{"formula": "D022 NbAl3", "sg": "I4/mmm", "xc": "r2SCAN+rVV10", "E_f [eV atom⁻¹]": -0.48}
{"formula": "D8m W5Si3", "experimental value": "formation enthalpy -170 kJ/mol", "xc": "DFT (r2SCAN)", "E_f [eV atom⁻¹]": 0.00}
{"formula": "ThNF", "sg": "R-3m", "xc": "DFT (r2SCAN)", "E_f [eV atom⁻¹]": -3.13}
{"formula": "Pb4ZnTiNb2O12", "sg": "Pma2", "case": "no spin", "xc": "DFT (r2SCAN)", "E_f [eV atom⁻¹]": -2.22}
{"formula": "Zr5CuBi3", "sg": "P6_3/mcm", "xc": "DFT (PBEsol)", "E_f [eV atom⁻¹]": -0.49}
{"formula": "SnIrSe", "sg": "Pbca", "xc": "DFT (r2SCAN)", "E_f [eV atom⁻¹]": -0.42}
{"formula": "rock salt CdO", "experimental value": "formation enthalpy -259.4 kJ/mol (298 K)", "xc": "hybrid DFT (HSE06)", "E_f [eV atom⁻¹]": -1.03}
{"formula": "chalcopyrite BeSiAs2", "xc": "DFT (r2SCAN)", "E_f [eV atom⁻¹]": -0.30}
{"formula": "K2Pd3P2", "sg": "Cmcm", "xc": "DFT (r2SCAN)", "E_f [eV atom⁻¹]": -0.46}
{"formula": "Rb2BaOsO6", "sg": "C2/m", "xc": "DFT (r2SCAN)", "E_f [eV atom⁻¹]": -1.79}
{"formula": "Sr2Al2SiO7", "sg": "P2_1", "experimental value": "Sr2Al2SiO7 (P-421m): formation enthalpy -941.83 kcal/mol (298 K)", "xc": "r2SCAN+rVV10", "E_f [eV atom⁻¹]": -3.37}
{"formula": "Bi8Se9", "sg": "R-3m", "experimental value": "formation enthalpy -500 kJ/mol, or -0.305 eV/atom (powder, 298 K, EMF of concentration cells)", "xc": "r2SCAN+rVV10", "E_f [eV atom⁻¹]": -0.38}